compound	symmetry	system	functional	result	measured
rhombohedral Se4TeZn5	R3m, No. 160	-	r2SCAN	calculated smallest direct gap 0.983 eV	-
rhombohedral AlInO3	R3m, No. 160	under uniaxial strain of +0.5% in the [11-20] direction	PBEsol	calculated smallest direct gap 2.380 eV	-
rhombohedral silver aluminum sulfide	R-3m, No. 166	-	HSE06	calculated smallest direct gap 3.229 eV	AgAlS2 (chalcopyrite, I-42d): band gap = 3.13 eV
tetragonal Ca2LiPSe	P4/mmm, No. 123	under biaxial strain of -4.5% in the (001) plane, other dimensions fixed	GW (G0W0 from r2SCAN)	calculated smallest direct gap 2.641 eV	-
TiNH	F-43m	+1.5% shear strain between [001] and [110]	HSE06	calculated smallest direct gap 1.492 eV; energy relative to the unstrained cell -0.173 meV/atom; shear stress -0.026 GPa	-
rhombohedral SSe4Zn5	R3m, No. 160	(11-20) in-plane biaxial strain of +1.2%	optB86b-vdW	calculated smallest direct gap 1.178 eV	ZnS0.2Se0.8 (P63mc): band gap = 2.84 eV (nanostructure, UV-vis absorption edge)
potassium nitrate-III	-	(10-10) in-plane biaxial strain of +1%	r2SCAN	calculated smallest direct gap 3.523 eV	-
tetragonal AlInSb2	I-42d, No. 122	-	GLLB-SC	calculated smallest direct gap 1.194 eV	-
rhombohedral BGaP2	R3m, No. 160	under biaxial strain of +3% in the (0001) plane, other dimensions fixed	HSE06	calculated smallest direct gap 1.791 eV	-
hexagonal AlB2N3	P63mc, No. 186	(0001) in-plane biaxial strain of -0.5%	DD-RSH-CAM	calculated smallest direct gap 7.425 eV	-
tetragonal AsNa2Se4Tl	I-42m, No. 121	-	HSE06	calculated smallest direct gap 2.366 eV	-
CO2	P42/mnm	-	PBEsol+D3	calculated smallest direct gap 6.943 eV	-
orthorhombic Al5As3Sb2	Imm2, No. 44	(001) in-plane biaxial strain of +3%	r2SCAN	calculated smallest direct gap 1.113 eV	-
rutile germanium dioxide	-	+2.4% [110] uniaxial strain, lateral dimensions fixed	GLLB-SC	calculated smallest direct gap 3.293 eV	unstrained GeO2 (rutile, P42/mnm): band gap = 4.68 eV
orthorhombic GeSi6Sn	Pmm2, No. 25	2 GPa	ωB97X	calculated smallest direct gap 5.198 eV	-
rhombohedral AlBP2	R3m, No. 160	under uniaxial strain of +2% in the [0001] direction	r2SCAN	calculated smallest direct gap 1.854 eV	-